Within r²SCAN, CsBa₂Mn₂H₁₁ (I4/mmm) is found to have a volume magnetization μ0M of 0.37 T and a spin polarization at EF of 100 %. Fr₃Mn₂Cl₈ (C2/m) was studied in r2SCAN+U+rVV10, where its volume magnetization μ0M equals 0.24 T and its spin polarization at EF equals 100 %. quadruple perovskite BiCu₃Mn₄O₁₂ was studied in r2SCAN+U, where its volume magnetization μ0M equals 0.60 T and its spin polarization at EF equals 100 %. Within r²SCAN, Ta6MnAl (Pm-3) is found to have a volume magnetization μ0M of 0.055 T and a spin polarization at EF of -20 %. FeCuSb (P4/nmm) was studied in r²SCAN, where its volume magnetization μ0M equals 0.63 T and its spin polarization at EF equals -22 %. When it is measured, the saturation moment per atom is 0.5667 μB (polycrystal, 2 K, SQUID magnetometry). Within r2SCAN+rVV10, Ag3Ru(NH3)6(CN)6·2H2O (P-1) is found to have a volume magnetization μ0M of 0.025 T. Rb₃Pu₂ZrSe₆ (C2/m) was studied in r2SCAN+rVV10, where its volume magnetization μ0M equals 0.35 T and its spin polarization at EF equals 100 %. Within r2SCAN+U, Ni₃Ti₃Te₂O₁₆ (Cm) is found to have a volume magnetization μ0M of 0.17 T. Within r²SCAN, Sc2CrC3 (Pbam) is found to have a volume magnetization μ0M of 0.19 T and a spin polarization at EF of 15 %. Within r2SCAN+U, SrNi₂O₄ (P2₁/m) is found to have a volume magnetization μ0M of 0.28 T. Within r2SCAN+U, KNi₃(CO₃)₄ (R32) is found to have a volume magnetization μ0M of 0.28 T and a spin polarization at EF of 100 %. Within r2SCAN+U+rVV10, Mn3Sn5Br16 (Cm) is found to have a volume magnetization μ0M of 0.075 T.